Simulation summary

1. 4H-elemental silver: DFT-PBE lattice constant a 2.940 Å, lattice constant c 9.545 Å, density 10.03 g/cm³, mean distance to the nearest neighbour 2.928 Å, mean distance from Ag to its 12 nearest neighbours 2.934 Å; vs measured: a = 2.886, c = 10 Å (diffraction); Ag (phase not stated): density 10.5 g/cm³ (293 K, cubic)
2. tetragonal lead titanium oxide (P4mm): DFT-PBEsol (remark: doubtful: it relaxed to a cell whose proportions differ from the given one's by over 8%) formation energy -2.43 eV/atom; vs measured: formation enthalpy -1198.7 kJ/mol (macedonite, 298.15 K)
3. CaCl₄Pb (R3̄m), (1,1) superlattice: revPBE formation energy -1.70 eV/atom
4. HfS₂Te₂Zr (Pm): DFT (LDA) (remark: doubtful: it includes the strain energy of another functional's geometry) formation energy -1.26 eV/atom
5. GeSb2Se4, sheet, two layers, turned 180°, Se over Se: rev-vdW-DF2 (remark: doubtful) work function 5.79 eV
6. MoTe2, sheet, two layers, parallel, Te over a hollow: rev-vdW-DF2 lattice constant a 3.534 Å, mean distance to the nearest neighbour 2.730 Å, height between the outermost atoms 10.67 Å, spacing of the two layers' centres 7.044 Å
7. hcp palladium: PET-OMat-S (machine-learned potential) volume 15.4 Å³/atom; vs measured: Pd (Fm-3m): volume 14.71 Å³/atom (diffraction)
8. GeSiW (P4/mmm), (1,1) superlattice: DFT-PBE bulk modulus 194 GPa